Computed values

1. tetragonal TbB4 (terbium boride) [P4/mbm, No. 127]: vdW-DF-cx cell volume per atom 10.1 Å3/atom; vs measured: volume = 10.22 Å³/atom (diffraction)
2. chalcopyrite CuAlTe2: LAK cell volume per atom 28.8 Å3/atom
3. Cs2AgF4 [Cmce]: vdW-DF-cx cell volume per atom 21.0 Å3/atom; vs measured: Cs2AgF4 (I4/mmm): volume = 21.27 Å³/atom (diffraction)
4. orthorhombic Cr3B4 (chromium boride) [Immm, No. 71]: r2SCAN+D3 cell volume per atom 7.9 Å3/atom; vs measured: volume = 8.20 Å³/atom (diffraction)
5. chalcopyrite MgSiP2: HSE06+D3 cell volume per atom 20.0 Å3/atom; vs measured: volume = 20.65 Å³/atom (diffraction)
6. rhombohedral NaInSe2 (sodium indium selenide) [R-3m, No. 166]: r2SCAN0 cell volume per atom 23.7 Å3/atom; vs measured: volume = 23.79 Å³/atom (diffraction)
7. hexagonal Sc5Si3 (scandium silicide) [P6_3/mcm, No. 193]: revPBE cell volume per atom 20.0 Å3/atom
8. KAg2SbS4 [I-42m]: SCAN cell volume per atom 25.2 Å3/atom; vs measured: volume = 25.01 Å³/atom (diffraction)
9. CdI2-type NiTe2: revTPSS cell volume per atom 22.2 Å3/atom; vs measured: volume = 22.94 Å³/atom (diffraction)
10. CdCl2-type NiCl2 [R-3m]: r2SCAN0 cell volume per atom 21.2 Å3/atom; vs measured: volume = 20.31 Å³/atom (diffraction)
11. Heusler Pd2HfGa: r2SCAN+D3 cell volume per atom 15.9 Å3/atom
12. B20 CoSi [P2_13, No. 198]: vdW-DF2 cell volume per atom 11.6 Å3/atom
13. C15 ScAl2 [Fd-3m]: vdW-DF3-opt2 cell volume per atom 17.9 Å3/atom
14. cubic YbCd6 intermetallic [I23, No. 197]: r2SCAN+D3 cell volume per atom 22.0 Å3/atom; vs measured: volume = 22.76 Å³/atom (diffraction)
15. monoclinic NdPO4 [P2_1/c, No. 14]: PBE+D3 cell volume per atom 12.3 Å3/atom; vs measured: volume = 12.14 Å³/atom (diffraction)
16. Cu3SbSe4 [I-42m]: AM05 cell volume per atom 22.3 Å3/atom; vs measured: volume = 22.59 Å³/atom (diffraction)